First-principles data

Task: estimate the LDA result for monoclinic GaAl$_3$In$_2$As$_4$P$_2$ [Cm, No. 8] (remark: doubtful: it includes the strain energy of another functional's geometry).
Answer: heat of formation -0.3 eV/atom

Task: estimate the HISS result for monoclinic Sn$_2$GeSi$_5$ [Pm, No. 6] (remark: doubtful).
Answer: average electron effective mass 0.23 m₀

Q: What does DD-PBE0 give for orthorhombic AgScBaS$_2$Se [Cmcm, No. 63]?
A: The calculated smallest direct gap is 2.125 eV.

Q: What does PBEsol give for trigonal Ta$_2$K$_3$SbO$_9$ [P$\bar{3}$m1, No. 164] (remark: without LO-TO splitting)?
A: The highest optical phonon frequency at Γ is 891 cm-1.

Task: estimate the SevenNet-l3i5 (machine-learned potential) result for cubic AlNiZnHf [F$\bar{4}$3m, No. 216].
Answer: volume per atom 15 Å^3/atom

Task: estimate the HSE06 result for trigonal Zn$_3$HgCd$_2$Se$_6$ [P3m1, No. 156].
Answer: calculated bandgap 1.2 eV

Task: estimate the HSE06 result for rhombohedral Ga$_2$Mg$_2$O$_5$ [R3m, No. 160].
Answer: average electron effective mass 0.29 m₀

Task: estimate the r²SCAN result for orthorhombic GaLa$_2$Si$_3$ [Pmm2, No. 25].
Answer: heat of formation -0.7 eV/atom

When RuV (Pm-3m) is measured, a = 3.003 Å (polycrystal, X-ray diffraction).
Q: What does r²SCAN give for B2 RuV?
A: The unit cell dimension a is 2.990 angstrom, the calculated density is 9.441 g/cm³ and the ⟨d$_{NN}$⟩ is 2.590 angstrom.

Q: What does HSE06 give for hexagonal Zr$_5$C$_2$N$_3$ [P$\bar{6}$m2, No. 187]?
A: The density of states within about 0.2 eV of the Fermi energy is 0.315 states/eV per atom.

Task: estimate the PBEsol result for orthorhombic CuPt$_2$Rh [Pmmm, No. 47] (in the CoPt$_2$Cu lattice).
Answer: lowest zone-center optical phonon frequency (negative if imaginary) 107.8 cm-1

Task: estimate the MACE-MPA-0 (machine-learned potential) result for rhombohedral Rh$_4$Pt$_3$Ir [R$\bar{3}$m, No. 166].
Answer: volume per atom 15 Å^3/atom